Computed values

Calculations on Al3P2Sb (P3m1) (-1.6% uniaxial strain along [11-20]) with r2SCAN yield a lattice constant a of 4.027 Å, a lattice constant c of 9.950 Å, a density of 3.178 g/cm³, a mean distance to the nearest neighbour of 2.410 Å, a shortest distance from Sb to its first shell of neighbours of 2.561 Å and a longest distance from Sb to its first shell of neighbours of 2.653 Å.
With r2SCAN, we obtain for CuAu-ordered Ga0.5Al0.5N (under 2.5 GPa pressure) a lattice constant a of 3.128 Å, a lattice constant c of 4.406 Å, a density of 4.803 g/cm³, a mean distance to the nearest neighbour of 1.899 Å, a shortest distance from N to its first shell of neighbours of 1.884 Å and a longest distance from N to its first shell of neighbours of 1.943 Å.
Calculations on Cr2AlB2 MAB phase with PBEsol yield a lattice constant a of 2.902 Å, a lattice constant b of 10.97 Å, a lattice constant c of 2.902 Å, a density of 5.484 g/cm³, a mean distance to the nearest neighbour of 2.009 Å and a mean distance from Cr to its 6 nearest neighbours of 2.152 Å. Experimentally, it has a = 2.939, b = 11.06, c = 2.971 Å (powder X-ray diffraction, on the paper's own axes).
Calculations on KSrI3 (Cmcm) (under 2 GPa pressure) with r2SCAN yield a lattice constant a of 4.607 Å, a lattice constant b of 14.77 Å, a lattice constant c of 11.73 Å, a density of 4.223 g/cm³, a mean distance to the nearest neighbour of 3.245 Å and a shortest distance from Sr to its first shell of neighbours of 3.176 Å.
Calculations on ordered AlP0.5Sb0.5 (P3m1) (+3% uniaxial deformation along [11-20]) with r2SCAN yield a lattice constant a of 4.103 Å, a lattice constant c of 6.758 Å, a density of 3.418 g/cm³, a mean distance to the nearest neighbour of 2.455 Å, a shortest distance from P to its first shell of neighbours of 2.382 Å and a longest distance from P to its first shell of neighbours of 2.499 Å.
With r2SCAN, we obtain for W2N (P63/mmc) a lattice constant a of 2.852 Å, a lattice constant c of 10.32 Å, a density of 17.44 g/cm³, a mean distance to the nearest neighbour of 2.180 Å, a shortest distance from N to its first shell of neighbours of 2.180 Å and a longest distance from N to its first shell of neighbours of 2.180 Å. As measured, W2N (cubic, Fm-3m) has a density of 17.7 g/cm³.
With r2SCAN, we obtain for ZrO2 (Pca2_1) a lattice constant a of 5.287 Å, a lattice constant b of 5.073 Å, a lattice constant c of 5.098 Å, a density of 5.986 g/cm³, a mean distance to the nearest neighbour of 2.068 Å and a shortest distance from Zr to its first shell of neighbours of 2.038 Å. Experiment gives it a = 5.26, b = 5.068, c = 5.077 Å (diffraction, on the paper's own axes). Experiment gives ZrO2 (phase not stated) a density of 5.76 g/cm³.
Calculations on In2GaAlP4 (R3m) with r2SCAN yield a lattice constant a of 4.017 Å, a lattice constant c of 39.50 Å, a density of 4.062 g/cm³ and a mean distance to the nearest neighbour of 2.411 Å.